r²SCAN+D3(BJ) predicts that InB2N2P (space group P3m1) has an E_form of -0.50 eV atom⁻¹.
optB88-vdW predicts that Al2In2ScN5 (space group R3m) (remark: doubtful: it includes the strain energy of another functional's geometry) has an E_form of -0.94 eV atom⁻¹.
PET-OMat-S (machine-learned potential) predicts that NiCoRu2Si8 (space group Cm) has an E_form of -0.40 eV atom⁻¹.
PBE predicts that antiperovskite GaFe3C has an E_form of -0.09 eV atom⁻¹.
SevenNet-l3i5+D3(BJ) (machine-learned potential) predicts that Ta3Mg2NaO10 (space group P4/mmm) has an E_form of -2.51 eV atom⁻¹.
r2SCAN gives CoFe (space group Pm-3m) an E_form of -0.23 eV atom⁻¹.
WC gives InAl3N4 (space group Pm) (remark: doubtful: it includes the strain energy of another functional's geometry) an E_form of -1.04 eV atom⁻¹.
PBE predicts that Hg2Mg2Se3Te (space group P3m1) has an E_form of -0.64 eV atom⁻¹.
r²SCAN+rVV10 gives AlB2N3 (space group P63/mcm) (remark: doubtful: it includes the strain energy of another functional's geometry) an E_form of -1.21 eV atom⁻¹.
PBE gives L12 Pt3Zn (space group Pm-3m) an E_form of -0.35 eV atom⁻¹.
PBE gives Pb2HfSnO6 (space group P4/mmm) an E_form of -1.99 eV atom⁻¹.
r2SCAN gives Sn2PbBaO6 (space group P4/mmm) an E_form of -2.04 eV atom⁻¹.
vdW-DF-C09 predicts that β-silicon nitride (starting from the P63 structure) has an E_form of -1.41 eV atom⁻¹. As measured, it has a formation enthalpy of -828 kJ/mol, or -1.226 eV/atom (powder, 298.15 K, fluorine combustion calorimetry).
PBEsol gives WTeO6 (space group P4mm) an E_form of -1.51 eV atom⁻¹.
rev-vdW-DF2 gives AsCl3 (arsenic trichloride) (space group P212121) an E_form of -0.84 eV atom⁻¹.
PBE gives Zr2SrBaO6 (space group Imm2) an E_form of -3.31 eV atom⁻¹.
PBE gives La2Mn3Al9 (space group Cmcm) an E_form of -0.30 eV atom⁻¹.
PBE gives CdZnSn2O6 (space group R3) (remark: doubtful: it includes the strain energy of another functional's geometry) an E_form of -1.45 eV atom⁻¹.
r²SCAN+SOC predicts that In2GaAs2Sb (space group I4mm) (remark: doubtful: it includes the strain energy of another functional's geometry) has an E_form of -0.01 eV atom⁻¹.
PBE gives Ga3FeHo (space group P4/mmm) an E_form of -0.41 eV atom⁻¹.
LDA predicts that SnGaFe2Pr (space group I4mm) has an E_form of -0.24 eV atom⁻¹.
r2SCAN gives WNbGe2Si2 (space group Amm2) an E_form of -0.20 eV atom⁻¹.
LDA gives HgPbTe2 (space group P3m1) an E_form of -0.08 eV atom⁻¹.
rev-vdW-DF2 gives SrSiS3 (space group R3m) an E_form of -0.75 eV atom⁻¹.
PBEsol gives TiNbCu4Al2 (space group P4/mmm) (remark: doubtful: it includes the strain energy of another functional's geometry) an E_form of -0.19 eV atom⁻¹.
MACE-MPA-0 (machine-learned potential) predicts that IrMoSi (space group F-43m) has an E_form of -0.29 eV atom⁻¹.
MACE-MPA-0+D3(BJ) (machine-learned potential) gives Mg5Se2Te3 (space group Cm) an E_form of -0.98 eV atom⁻¹.
PBE gives Zn3Ni3La2Si3 (space group P-62m) an E_form of -0.46 eV atom⁻¹.
LAK gives NiCo2RuSi8 (space group R3m) (remark: doubtful: it includes the strain energy of another functional's geometry) an E_form of -0.19 eV atom⁻¹.
PBE gives Ru4PbSi3 (space group R3) an E_form of -0.19 eV atom⁻¹.
PBEsol predicts that Ag2AuCo (space group Pmm2) (FM state) has an E_form of 0.25 eV atom⁻¹.
PBE predicts that AsFeNi2O6 (space group R3) has an E_form of -0.94 eV atom⁻¹.